Calculated properties

formula, symmetry, case, method, remark, result, lab value
Hf2S2Se4Zr, -, "atomically thin sheet, under an in-plane biaxial strain of +1%", MACE-MPA-0+D3(BJ) (machine-learned potential), -, ΔE vs. the undeformed cell 1.959 meV/atom; average in-plane stress (tensile positive) 0.769 N/m, -
LiCdP, F-43m, on the lattice of LiZnP, DFT-PBE, -, orientationally averaged effective hole mass (harmonic average) 0.215 m₀, -
PtSe4Zr, "P2/m, monoclinic", under +1.12% shear between [001] and [010], rev-vdW-DF2, -, ΔE vs. the undeformed cell 0.264 meV/atom; shear stress 0.315 GPa, -
AgAlSSe, R3m, "+3% biaxial strain in the (0001) plane, other dimensions held", DFT-PBEsol, -, lowest zone-center optical phonon frequency (negative if imaginary) 49.98 cm-1, -
Ge3Si11, "R3m, rhombohedral", +0.5% [0001] uniaxial strain, PBE0, -, theoretical energy gap 1.57 eV, -
AuPd, "R-3m, rhombohedral", -, revPBE, -, average band velocity magnitude at EF 5.163 10⁵ m/s, -
Ni2Th, "Fd-3m, cubic", -, DFT-PBEsol, -, lowest zone-center optical phonon frequency (negative if imaginary) 92.88 cm-1, -
InNSn2, "P6_3/mmc, hexagonal", -, DFT (LDA), -, E_form 0.07 eV per atom, -
GeHf2O8Si, "I-4m2, tetragonal", -, DFT-PBEsol, -, E_form -3.01 eV per atom, -
CdSnN2, R3m, on the lattice of ZnSnN2, DFT (LDA), without LO-TO splitting, highest Γ-point phonon frequency 770 cm-1, -
SSnTe, "P3m1, trigonal", 2 GPa, PBE+D3(BJ), -, theoretical energy gap 0.00 eV, -
NbSi2Ti, "Immm, orthorhombic", -2.4% [010] uniaxial strain, DFT-PBEsol, -, average DOS within approximately ±0.2 eV of the Fermi level 0.538 states/eV per atom; average band velocity magnitude at EF 5.147 10⁵ m/s; ΔE vs. the undeformed cell 4.047 meV/atom; applied uniaxial stress (σ > 0 for tension) -3.299 GPa, -
CaCdO6Si2, "C2/c, monoclinic", keeping the CaZnSi2O6 lattice, DFT (LDA), -, lowest zone-center optical phonon frequency (negative if imaginary) 49.74 cm-1; average high-frequency dielectric constant 3.346; orientationally averaged refractive index in the long-wavelength limit 1.829, -
CdHgSSe, "R3m, rhombohedral", "biaxial ε∥ = -4.5%, (0001) plane", PET-OMAD-S (machine-learned potential), -, ΔE vs. the undeformed cell 30.48 meV/atom; average of the two in-plane principal stresses (tension taken as positive) -4.115 GPa, -
CdO7Zn6, "Imm2, orthorhombic", "biaxial ε∥ = +1.6%, (010) plane", DFT (LDA), doubtful: the gap is so narrow that the bands may be inverted, electron band mass 0.07 m₀, -
C2CrMo2, "P4/mbm, tetragonal", -, DFT-PBE, -, unit-cell edge length a 5.900 Å; unit-cell parameter c 2.936 Å, -
ZrTi2NiSi4, Pm, -, PET-OMat-S (machine-learned potential), -, Voigt–Reuss–Hill shear modulus 48.51 GPa; VRH-averaged elastic modulus E 127.8 GPa, -
Li2O6TeZr, "R3, rhombohedral", -, DFT-PBEsol, -, theoretical energy gap 2.84 eV, band gap 4.08 eV
BaO6SrZr2, "P4/mmm, tetragonal", -, revPBE, doubtful: it includes the strain energy of another functional's geometry, structural energy difference relative to the Amm2 form 0.10 meV/atom, -
Cs3F12RbV2, "P-4m2, tetragonal", -, PBE+U, -, unit-cell edge length a 6.390 Å; unit-cell parameter c 9.253 Å, -
N7Sc4Y3, "C2/m, monoclinic", "biaxial ε∥ = -3.6%, (001) plane", DFT-PBE, -, unit-cell edge length a 10.62 Å; lattice parameter b 3.195 Å; unit-cell parameter c 10.17 Å; ρ_calc 5.269 g/cm^3; mean nearest-neighbour distance 2.242 Å; minimum distance from Y to its nearest neighbors 2.326 Å, -
ISe8V2, "I422, tetragonal", -, PET-MAD-S 1.6 (machine-learned potential), without LO-TO splitting, highest Γ-point phonon frequency 347 cm-1, -
As2K2S6Sn, "P-3, trigonal", +1.5% [11-20] uniaxial strain, DFT-PBE, -, ΔE vs. the undeformed cell 1.015 meV/atom; applied uniaxial stress (σ > 0 for tension) 0.788 GPa, -
Br7IPb4, "Cm, monoclinic", -, AM05, doubtful, electron band mass 0.45 m₀, -
CuMgO2, "P4mm, tetragonal", -, revTPSS, doubtful, average DOS within approximately ±0.4 eV of the Fermi level 0.262 states/eV per atom, -
chalcopyrite CuGaSe2, "I-42d, tetragonal", -1% [001] uniaxial strain, DFT-HSE06, -, theoretical energy gap 1.36 eV, "unstrained CuGaSe2 (chalcopyrite, I-42d): band gap 1.67 eV"
O3SrTi, "P4mm, tetragonal", -, MACE-MPA-0 (machine-learned potential), -, V/N 12.3 A^3/atom, O3SrTi (Pm-3m): volume 11.91 Å³/atom (diffraction)
rutile SnO2, P42/mnm, -, DFT-PBE, doubtful, average high-frequency dielectric constant 4.825; orientationally averaged refractive index in the long-wavelength limit 2.197, "electronic permittivity 4 (rutile, directional average), refractive index 2.029 (cassiterite, single crystal, at 589 nm, mean of the principal indices)"
CoMn2Ni, "Pmmm, orthorhombic", 12 GPa, DFT-r2SCAN, -, magnetic moment per atom 0.31 μB/atom, -
α-O4TeV, "P2_1/c, monoclinic", +4.5% [100] uniaxial strain, DFT-PBE, -, longest V bond length in the first coordination shell 2.083 Å; mean strain normal to the load axis -0.674 %, -
GaAl11, Amm2, -, PET-MAD-S 1.6 (machine-learned potential), -, E_form 0.04 eV per atom, -
Rb4HCl3, I4/mmm, -, DFT-HSE06, -, theoretical energy gap 4.54 eV, -